Simulation summary

At the DFT-PBEsol level, Sn3SSeTe (space group P3m1) shows a calculated E_g of 0.00 eV.
At the DFT-HSE06 level, Zr3Ru3Ir3AlIn2 (space group Imm2) (remark: doubtful) shows a calculated E_g of 0.20 eV.
At the DFT-HSE06 level, In2AlGaP3As (space group Cm) (-1% biaxial strain in the (010) plane) shows a calculated E_g of 1.85 eV.
At the M06-2X level, GeSi7 (space group Pmm2) (+1% uniaxial strain along [001]) shows a calculated E_g of 2.96 eV.
At the DFT-HSE06 level, orthorhombic strontium cadmium oxide Sr2Cd3O5 (space group Cmmm, No. 65) (remark: doubtful) shows a calculated E_g of 0.55 eV.
At the DFT-HSE06 level, orthorhombic PbHg2ZnTe3S (space group Pmm2, No. 25) shows a calculated E_g of 1.04 eV.
At the AM05 level, tetragonal Sr2SiGeN4 (space group I-4, No. 82) shows a calculated E_g of 3.37 eV.
According to DFT-HSE06, Li3AgIn2Cl6 (space group C2) has a calculated E_g of 3.62 eV.
At the DFT-HSE06 level, monoclinic Y2Cu2TeS3 (space group Cm, No. 8) shows a calculated E_g of 1.31 eV.
According to B1WC, tetragonal cadmium zinc oxide CdZnO2 (space group I-42d, No. 122) has a calculated E_g of 1.22 eV.
As measured, unstrained BP (F-43m) has a band gap of 2.0 eV (300 K). At the PBE0 level, zinc-blende boron monophosphide (space group F-43m, No. 216) ([110] axis strained uniaxially by +1%) shows a calculated E_g of 2.56 eV.
At the DFT-r2SCAN level, rhombohedral calcium gold silicide Ca2Au3Si (space group R-3m, No. 166) (keeping the Ca2Pd3Si lattice) shows a calculated E_g of 0.00 eV.